First-principles data

When MgPdSb in P6₃mc is calculated with r²SCAN, from the optical spectrum, the plasma energy of the free electrons is 5.00 eV.

When LiCdBS₃ in P3₁ is calculated with r2SCAN, the net magnetic moment is 0.00 μB per atom.

We ran PBEsol on CeNi4Ga in Cmmm and found that its net magnetic moment is 0.00 μB per atom.

When NiAlSi₂P₄ in I4̄2m is calculated with r2SCAN, the formation energy is -0.37 eV per atom.

We ran PBEsol on SmCo₂N₂ in I4/mmm and found that its density is 9.10 g/cm³ and its states at Fermi level is 0.73 per eV per atom.

We ran r2SCAN on BaMn2Sb2 in I4/mmm and found that its density-of-states mass of the electrons is 0.66 mₑ, its electron mass in the lightest direction is 0.29 mₑ, its electron mass in the heaviest direction is 0.93 mₑ, its electrons' distance to the next band at their edge is 0.37 eV, its density-of-states mass of the holes is 2.18 mₑ and its hole mass in the lightest direction is 0.38 mₑ.

When zirconium tritelluride in P2₁/m is calculated with optB86b-vdW, the density is 6.77 g/cm³, the energy above competing phases is -29 meV/atom and the states at Fermi level is 0.31 per eV per atom. Experiment gives ZrTe3 (P21/m) a density of 6970 kg/m³.

When BaCuScS₃ in Cmcm is calculated with an optimally tuned hybrid (PBE-based, with a spin-orbit correction), the calculated excess of the least direct gap over the band gap, by the optimally tuned hybrid is 0.24 eV.

We ran HSE06 on CuAlCl4 in P-42c and found that its calculated band gap is 4.56 eV. When it is measured, the optical gap is 4.3 eV (powder, diffuse reflectance edge).

We ran r2SCAN on LaIrSiH in P4/nmm and found that its plasma energy in r2SCAN is 3.43 eV, its resistivity at 300 K of a square wire 8 nm wide in r2SCAN is 62.0 μΩ cm, its phonon-limited resistivity at 77 K by Ziman's formula in r2SCAN is 6.66 μΩ cm, its rise of the phonon-limited resistivity with temperature at 300 K is 0.40 % per K, its Drude lifetime of the electrons at 300 K in r2SCAN is 9.7 fs and its ratio of the highest to the lowest resistivity by direction in r2SCAN is 1.01.

When Sn6SiO8 in F-43m is calculated with r²SCAN+rVV10 with independent particles and HSE06's gap, at 589 nm, the birefringence at 589 nm, if that lies below the direct gap is 0.000 and the refractive index at 589 nm, if that lies below the direct gap is 2.42.

When SrSiH in R3̄m is calculated with r²SCAN with the coupling to phonons, the Sommerfeld coefficient γ in r2SCAN is 1.62 mJ/(mol K²).